Calculated properties

With N12, we obtain for Ti3TaO (Pm-3m) a Poisson's ratio (Hill) of 0.350, a longitudinal acoustic velocity (polycrystalline average) of 5.636 km/s, a S-wave velocity of the polycrystalline material of 2.706 km/s and a Debye temperature derived from elastic moduli of 375.6 K.

Calculations on TaNbMo2 (C2/m) with DFT (PBEsol) yield a Poisson's ratio (Hill) of 0.342, a longitudinal acoustic velocity (polycrystalline average) of 5.434 km/s, a S-wave velocity of the polycrystalline material of 2.662 km/s and a Debye temperature derived from elastic moduli of 350.9 K.

With DFT (PBEsol), we obtain for K2O6RuTi (#225) a Poisson's ratio (Hill) of 0.240, a longitudinal acoustic velocity (polycrystalline average) of 8.405 km/s, a S-wave velocity of the polycrystalline material of 4.915 km/s and a Debye temperature derived from elastic moduli of 718.1 K.

Calculations on AsBa2LuO6 (#225) with DFT (PBEsol) yield a Poisson's ratio (Hill) of 0.244, a longitudinal acoustic velocity (polycrystalline average) of 6.042 km/s, a S-wave velocity of the polycrystalline material of 3.516 km/s and a Debye temperature derived from elastic moduli of 490.4 K.

Calculations on cubic caesium potassium antimonide with DFT (PBEsol) yield a Poisson's ratio (Hill) of 0.233, a longitudinal acoustic velocity (polycrystalline average) of 2.739 km/s, a S-wave velocity of the polycrystalline material of 1.617 km/s and a Debye temperature derived from elastic moduli of 157.1 K.

Calculations on BRu3Zr (#221) with DFT (PBEsol) yield a Poisson's ratio (Hill) of 0.252, a longitudinal acoustic velocity (polycrystalline average) of 6.824 km/s, a S-wave velocity of the polycrystalline material of 3.928 km/s and a Debye temperature derived from elastic moduli of 544.0 K.

With DFT (PBEsol), we obtain for AlFe2V (#225) a Poisson's ratio (Hill) of 0.243, a longitudinal acoustic velocity (polycrystalline average) of 7.898 km/s, a S-wave velocity of the polycrystalline material of 4.601 km/s and a Debye temperature derived from elastic moduli of 679.3 K.

With DFT (PBEsol), we obtain for Cu4MgTi (#216) a Poisson's ratio (Hill) of 0.293, a longitudinal acoustic velocity (polycrystalline average) of 5.663 km/s, a S-wave velocity of the polycrystalline material of 3.066 km/s and a Debye temperature derived from elastic moduli of 429.3 K.

With HSE06 hybrid DFT, we obtain for NbRh7 (Fm-3m) a Poisson's ratio (Hill) of 0.256, a longitudinal acoustic velocity (polycrystalline average) of 6.474 km/s, a S-wave velocity of the polycrystalline material of 3.709 km/s and a Debye temperature derived from elastic moduli of 510.6 K.

Calculations on AlNY3 (#221) with r2SCAN meta-GGA yield a Poisson's ratio (Hill) of 0.193, a longitudinal acoustic velocity (polycrystalline average) of 6.350 km/s, a S-wave velocity of the polycrystalline material of 3.916 km/s and a Debye temperature derived from elastic moduli of 461.2 K.

With HISS, we obtain for GeZn2 (#225) a Poisson's ratio (Hill) of 0.310, a longitudinal acoustic velocity (polycrystalline average) of 4.292 km/s, a S-wave velocity of the polycrystalline material of 2.251 km/s and a Debye temperature derived from elastic moduli of 286.8 K.

Calculations on Mg4ScSr (#216) with BEEF-vdW yield a Poisson's ratio (Hill) of 0.262, a longitudinal acoustic velocity (polycrystalline average) of 5.011 km/s, a S-wave velocity of the polycrystalline material of 2.844 km/s and a Debye temperature derived from elastic moduli of 313.6 K.

With DFT (PBEsol), we obtain for half-Heusler GaPtTa a Poisson's ratio (Hill) of 0.328, a longitudinal acoustic velocity (polycrystalline average) of 4.637 km/s, a S-wave velocity of the polycrystalline material of 2.345 km/s and a Debye temperature derived from elastic moduli of 298.9 K.

Calculations on BIn3N4 (#215) with SOGGA yield a Poisson's ratio (Hill) of 0.305, a longitudinal acoustic velocity (polycrystalline average) of 6.368 km/s, a S-wave velocity of the polycrystalline material of 3.372 km/s and a Debye temperature derived from elastic moduli of 485.9 K.

With HSE12, we obtain for MgOSc3 (#221) a Poisson's ratio (Hill) of 0.189, a longitudinal acoustic velocity (polycrystalline average) of 7.641 km/s, a S-wave velocity of the polycrystalline material of 4.732 km/s and a Debye temperature derived from elastic moduli of 594.3 K.

With HSE06 hybrid DFT, we obtain for Hf4P (#221) a Poisson's ratio (Hill) of 0.261, a longitudinal acoustic velocity (polycrystalline average) of 4.513 km/s, a S-wave velocity of the polycrystalline material of 2.568 km/s and a Debye temperature derived from elastic moduli of 300.6 K.

Calculations on GeIr (#198) with HISS yield a Poisson's ratio (Hill) of 0.380, a longitudinal acoustic velocity (polycrystalline average) of 4.701 km/s, a S-wave velocity of the polycrystalline material of 2.072 km/s and a Debye temperature derived from elastic moduli of 288.2 K. As measured, GeIr (Pnma) has a Debye temperature of 160 K (polycrystal, calorimetric, T^3 term of normal-state low-temperature heat capacity).

With HSE12s, we obtain for Sr2RuAlO6 (Fm-3m) (remark: not the ground state) a Poisson's ratio (Hill) of 0.245, a longitudinal acoustic velocity (polycrystalline average) of 7.773 km/s, a S-wave velocity of the polycrystalline material of 4.516 km/s and a Debye temperature derived from elastic moduli of 667.8 K.

Calculations on Ag2CuPt (#65) with DFT (PBEsol) yield a Poisson's ratio (Hill) of 0.363, a longitudinal acoustic velocity (polycrystalline average) of 4.207 km/s, a S-wave velocity of the polycrystalline material of 1.949 km/s and a Debye temperature derived from elastic moduli of 265.1 K.

Calculations on AlCZr3 (#221) with N12 yield a Poisson's ratio (Hill) of 0.217, a longitudinal acoustic velocity (polycrystalline average) of 7.007 km/s, a S-wave velocity of the polycrystalline material of 4.211 km/s and a Debye temperature derived from elastic moduli of 529.9 K.

Calculations on CuMo6Pt (#200) with DFT (PBEsol) yield a Poisson's ratio (Hill) of 0.320, a longitudinal acoustic velocity (polycrystalline average) of 6.014 km/s, a S-wave velocity of the polycrystalline material of 3.098 km/s and a Debye temperature derived from elastic moduli of 420.6 K.

Calculations on CoRu7 (#225) with SOGGA yield a Poisson's ratio (Hill) of 0.236, a longitudinal acoustic velocity (polycrystalline average) of 7.198 km/s, a S-wave velocity of the polycrystalline material of 4.229 km/s and a Debye temperature derived from elastic moduli of 595.3 K.

With BEEF-vdW, we obtain for Sr2AgAs (Fm-3m) a Poisson's ratio (Hill) of 0.228, a longitudinal acoustic velocity (polycrystalline average) of 3.541 km/s, a S-wave velocity of the polycrystalline material of 2.102 km/s and a Debye temperature derived from elastic moduli of 224.8 K.

With BEEF-vdW, we obtain for CdCs2I6Sn (#225) a Poisson's ratio (Hill) of 0.303, a longitudinal acoustic velocity (polycrystalline average) of 2.453 km/s, a S-wave velocity of the polycrystalline material of 1.304 km/s and a Debye temperature derived from elastic moduli of 119.1 K.